Computed values

AM05 predicts that monoclinic GeSi2N4 in Pm (-2% uniaxial strain along [001]) has an electron band mass of 0.41 m_e.

DFT (PBEsol) gives tetragonal Fe5Co4Ni in P4/mmm (+0.5% biaxial strain in the (001) plane) an a-axis length of 2.833 Å, a lattice parameter c of 13.71 Å, a density of 8.656 g cm⁻³, an average nearest-neighbor distance of 2.424 Å, a minimum distance from Co to its nearest neighbors of 2.413 Å and a maximum first-shell bond length around cobalt of 2.833 Å.

DFT (PBEsol) predicts that wurtzite AlSb in P63mc has a direction-averaged hole mass mh (harmonic mean) of 0.212 m_e. Experimentally, AlSb (F-43m) has a hole mass of 0.4 m_e (mean value).

CHGNet 0.3.0 (machine-learned potential) predicts that tetragonal MoO2 has a V/N of 12 A^3/atom. Measurements on MoO2 (P42/mnm) find a volume of 11.02 Å³/atom (diffraction).

DFT (PBE) predicts that cubic ScInN2 in Fd-3m has a heat of formation of -0.7 eV per atom.

SCAN gives orthorhombic W2Al3 in Fmmm an electronic density of states near the Fermi level (within about 0.2 eV) of 0.458 states/eV per atom.

DFT-LDA gives HfV3O8 in Pm an electronic density of states near the Fermi level (within about 0.4 eV) of 0.405 states/eV per atom, a spin polarisation in the vicinity of the Fermi level of 66.10 % and a largest single-site spin moment (m_max) of 0.763 μB.

HSE06@PBE predicts that Zr3Si3N8 in R3 (-0.8% uniaxial strain along [0001]) has a computed energy band gap of 3.8 eV.